crystal; space group; system; theory; remark; result; measured
Cs2 Hg1 Se2; C2/m, no. 12; lattice fixed to that of Cs2HgPo2; MN12-SX; doubtful: a control may not isolate what it is meant to, or may not be quite as described; theoretical band gap Eg 2.11 eV; Cs2 Hg1 Se2 (Pbam): optical gap 3.0 eV (at an unstated temperature, by diffuse reflectance, on a powder)
ordered Sc2In0.5Al0.25Ga0.25; Imm2, no. 44; (100) biaxial strain, ε = +3%; PET-OMat-S (machine-learned potential); -; V/N 23.0 Å^3/atom; -
Sr2Cu2O5; Pbam; -2% uniaxial strain along [001]; PBEsol+DMFT; -; "max. long-lived d moment (PM state) 0.011 μB; largest instantaneous d-shell magnetic moment 0.861 μB; effective mass enhancement 1.151"; -
Au1 Fe4 Mo1; F-43m, no. 216; -; MACE-MPA-0 (machine-learned potential); without LO-TO splitting; highest optical phonon frequency at Γ 251 cm^-1; -
C1 Nb2 Se2; R-3m, no. 166; (0001) biaxial strain, ε = +1%; rev-vdW-DF2; -; "E_strain 2.833 meV/atom; avg. in-plane stress (+ = tension) 2.705 GPa"; -
ordered BiSbSe0.5Te2.5; Cm, no. 8; applied [100]–[010] shear of +1.5%; HSE06@PBE; -; theoretical Eg (direct) 0.578 eV; -
Cl3 Cs1 Li2; P-4m2, no. 115; -; r²SCAN; -; enthalpy of formation -2.11 eV atom⁻¹; -
Ag3BrI2; Imm2; -; GFN1-xTB (tight binding); -; V/N 34.5 Å^3/atom; -
Na2TiF6; P-31m; -; PBEsol; -; "frequency of the lowest Γ-point optical mode (negative values denote imaginary frequencies) 40.83 cm^-1; relative permittivity εr (electronic contribution, averaged over directions) 2.231; isotropically averaged refractive index n(λ → ∞) 1.494; birefringence Δn (ne − no) 0.014"; Na2TiF6 (hexagonal, P321): refractive index 1.412 (at 589 nm, along c)
C1 I1 N1; Pmmn, no. 59; -; optB88-vdW; -; conduction-band effective mass 2.26 m₀; -
LiNi2; Imma; -; r²SCAN; -; total magnetic moment per atom 0.35 μB/atom; -
Co4 Mn3 Pt1; P-4m2, no. 115; -; PBEsol; doubtful; "DOS within ~0.2 eV of EF 1.050 states/eV per atom; degree of spin polarisation around EF -41.51 %; maximum local spin moment 2.765 μB"; -
C4H12Br4CuN2; C2/c, no. 15; under 12 GPa; r2SCAN+D4; -; total magnetic moment per atom 0.04 μB/atom; -
gamma-TiCu; P4/nmm; +2.25% shear strain between [001] and [100]; PBEsol; -; "DOS within ~0.2 eV of EF 0.602 states/eV per atom; avg. Fermi velocity vF 3.886 10⁵ m/s; E_strain 2.126 meV/atom; shearing stress 2.168 GPa"; -
Ga1 La1 O1 Se2; P4/nmm, no. 129; -; r²SCAN; -; conduction-band effective mass 1.28 m₀; -
downeyite (selenium dioxide); -; applied [110]–[001] shear of +6.75%; B3LYP; -; "onset energy of strong light absorption (abs. coeff. 10/μm) 5.765 eV; reflectance at 589 nm 10.91 %; index of refraction at 589 nm 1.986; imaginary part of the refractive index at 589 nm 0.000; index of refraction at 193 nm 2.903; imaginary part of the refractive index at 193 nm 0.899"; unstrained SeO2 (P42/mbc): refractive index 1.76 (at 589 nm)
GaSF; P3m1; -; r2SCAN+D3(BJ); -; hole effective mass (harmonic mean over directions) 1.850 m₀; -
In2CoAu3Sn3; P3m1; on the lattice of In2AgAu3Sn3; r²SCAN; -; "DOS within ~0.2 eV of EF 0.504 states/eV per atom; maximum local spin moment 2.213 μB"; -
C28H26N4S4; P-1, no. 2; under 3 GPa; HSE06+D3(BJ); doubtful: the cell isn't fully relaxed; theoretical band gap Eg 1.10 eV; -
C3FN; P21/m; at 3 GPa; GLLB-SC; -; hole effective mass (harmonic mean over directions) 3.172 m₀; -
Mo2S2SeTe; -; sheet, +1.6% biaxial strain in its plane; r²SCAN; -; conduction-band effective mass 0.47 m₀; -
Y3In2N5; Immm; -; SevenNet-0 (machine-learned potential); -; frequency of the lowest Γ-point optical mode (negative values denote imaginary frequencies) 83.51 cm^-1; -
Pu1 Ru1; Pm-3m, no. 221; uniaxially strained by +2.4% along [110]; AM05; doubtful; "DOS within ~0.2 eV of EF 2.454 states/eV per atom; avg. Fermi velocity vF 1.670 10⁵ m/s; degree of spin polarisation around EF 80.48 %; maximum local spin moment 4.697 μB; E_strain 0.464 meV/atom; uniaxial stress (tension positive) 0.620 GPa"; -
Ag4 La1 O4 Y3; I4mm, no. 107; (100) biaxial strain, ε = +2%; r²SCAN; -; "DOS within ~0.4 eV of EF 0.217 states/eV per atom; E_strain 6.935 meV/atom; avg. in-plane stress (+ = tension) 2.964 GPa"; -